Within PBE, RbS2Y (No. 166) (-1% biaxial strain in the (11-20) plane) is found to have a volume of 27.3 Å³ per atom. In experiments on unstrained RbS2Y (R-3m), the volume is 26.95 Å³/atom (302 K, diffraction). willemite-II N4Si3 (No. 220) (+3.38% shear strain between [001] and [110]) was studied in r2SCAN+D4, where its calculated band gap equals 4.55 eV. In the lab, unstrained N4Si3 (amorphous) shows a band gap of 5.0 eV (298 K). HfN4Ti3 (No. 166) (+2% uniaxial strain along [0001], other dimensions held) was studied in PET-MAD-S 1.6 (machine-learned potential), where its energy relative to the unstrained cell equals 4.927 meV/atom and its uniaxial stress, positive in tension equals 7.731 GPa. NbZrSi2O8 (I-4m2) was studied in SCAN, where its calculated band gap equals 0.00 eV. Within r2SCAN, MoSSe (P-3m1) (at 2 GPa) is found to have a calculated band gap of 0.00 eV. Experiment gives MoSSe (P3m1) an optical gap of 1.78 eV (film, 1 layer, 0 K, photoluminescence of the neutral exciton). Within PBEsol, O8Ti3Zr (No. 71) (+2% biaxial strain in the (001) plane, other dimensions held) is found to have a hole mass (harmonic mean over directions) of 2.350 m_e, an energy relative to the unstrained cell of 15.80 meV/atom and a mean in-plane stress, positive in tension of 11.50 GPa. InGaP2 (P3m1) (-1.6% biaxial strain in the (0001) plane) was studied in PBE (remark: without LO-TO splitting), where its highest zone-center phonon equals 345 cm⁻¹. Experiment gives unstrained InGaP2 (alloy, F-43m) a highest zone-centre phonon of 372 cm⁻¹ (infrared transmission). Bi2F12LiNa (No. 166) was studied in PBE, where its density equals 3.729 g/cm³, its mean distance to the nearest neighbour equals 2.052 Å, its lattice constant a equals 5.916 Å, its lattice constant c equals 29.78 Å and its mean distance from the Bi site to its 6 nearest neighbours equals 2.033 Å. Ge2N4Si (No. 6) was studied in PBEsol (remark: doubtful), where its hole mass (harmonic mean over directions) equals 6.000 m_e. Co6Ge4HfSi2 (No. 187) (-2% biaxial strain in the (11-20) plane) was studied in r2SCAN, where its strain normal to the (11-20) plane equals 1.359 %. Within Stillinger-Weber (force field), Hg3S2Se3TeZn3 (No. 157) is found to have a shear modulus (Hill average) of 26.34 GPa, a Young's modulus (Hill average) of 69.79 GPa, an elastic constant C11 of 103.7 GPa, an elastic constant C12 of 50.07 GPa, an elastic constant C13 of 45.44 GPa and an elastic constant C33 of 108.9 GPa. NiCoSi4 (P4/mmm) was studied in PBE, where its volume equals 13.0 Å³ per atom. I2Te (No. 136) was studied in HSE06@PBE, where its calculated smallest direct gap equals 1.367 eV. Ba2O6TiZr (No. 38) (+2% biaxial strain in the (100) plane, other dimensions held) was studied in PBE, where its calculated band gap equals 2.94 eV. In experiments on unstrained Ba2O6TiZr (alloy, Pm-3m), the band gap is 3.3 eV (diffuse reflectance). O8Ti2VW (No. 65) was studied in optB88-vdW (remark: not the ground state), where its density of states within about 0.4 eV of the Fermi level equals 0.487 states/eV per atom, its spin polarisation near the Fermi level equals 45.47 % and its largest spin moment on one atom equals 1.925 μB. Within PBE, Mn2NiO3 (P-3m1) is found to have a volume of 10.2 Å³ per atom.